First-principles data

Compound, Symmetry, System, Functional, Remark, Result, experimental value
Pd₂Au, "Immm, No. 71", +6.75% [100]/[010] shear strain, DFT-PBE, -, electronic DOS in a window of about ±0.2 eV centered on the Fermi energy 1.360 states/eV per atom; total energy per atom referenced to zero strain 15.90 meV/atom; σ_shear 4.666 GPa, -
alpha-MnS, Fm-3m, -, DFT-r2SCAN, not the ground state, electronic DOS in a window of about ±0.2 eV centered on the Fermi energy 0.125 states/eV per atom; spin polarization near EF 27.83 %; highest spin moment of any atom 4.401 Bohr magnetons, "ordered moment 4.54 μB (for Mn, at 4.2 K, by neutron diffraction)"
cubic calcium fluoride, -, -, AM05, -, static dielectric constant ε0 9, static permittivity 6.47
lithium aluminum disulfide, "P3m1, No. 156", (0001) in-plane biaxial strain of +1.5%, WC, -, lowest Γ-point phonon frequency excluding acoustic modes (imaginary reported as negative) 84.33 cm-1, -
LiPbBi, "F-43m, No. 216", -, MACE-MPA-0 (machine-learned potential), -, ΔHf -0.1 eV per atom, -
lithium niobate, "Cmcm, No. 63", -, DFT-PBE, -, theoretical electronic band gap 3.4 eV, LiNbO3 (R3c): band gap 4.0 eV (approximate value)
LuCoMnO₄, "R3m, No. 160", (0001) in-plane biaxial strain of -3%, DFT-PBE, -, ε⊥ (normal to the (0001) plane) 3.014 %, -
Ge₂Si, "P3m1, No. 156", -, GFN1-xTB (tight binding), -, lowest Γ-point phonon frequency excluding acoustic modes (imaginary reported as negative) 53.75 cm-1, -
Ba2TiMnO6, Fm-3m, -, DFT-PBEsol, not the ground state, net magnetic moment μ 0.3 μB per atom, -
TaNbP₂, "Imm2, No. 44", (010) in-plane biaxial strain of -1.2%, DFT-r2SCAN, -, total energy per atom referenced to zero strain 5.208 meV/atom; direction-averaged in-plane stress σip (positive for tension) -4.150 GPa, -
SnSi₄C₅, "P3m1, No. 156", (0001) in-plane biaxial strain of +0.8%, GFN1-xTB (tight binding), -, lowest Γ-point phonon frequency excluding acoustic modes (imaginary reported as negative) 87.79 cm-1, -
tetragonal bismuth oxide bromide, "P4/nmm, No. 129", uniaxial [100] strain of +1.5%, r²SCAN+D4, -, theoretical electronic band gap 2.5 eV, "unstrained BiOBr (matlockite, P4/nmm): band gap 2.7 eV (approximate value)"
Pt2GaBi, Pmmn, -, DFT-PBEsol, -, electronic DOS in a window of about ±0.2 eV centered on the Fermi energy 0.403 states/eV per atom, -
rutile-type zirconium dioxide, "P4₂/mnm, No. 136", -, DFT-PBEsol, -, orientationally averaged effective hole mass (harmonic average) 1.943 m0, -
In2Al3As4Sb, R3m, +0.8% uniaxial strain along [11-20], DFT-PBEsol, -, total energy per atom referenced to zero strain 0.426 meV/atom; longitudinal stress in uniaxial tension (+) or compression (−) 0.658 GPa, -
CaZn₂Cu₃, "Cmmm, No. 65", uniaxial [100] strain of +3%, SevenNet-0 (machine-learned potential), -, atomic volume 16 Å³ per atom, -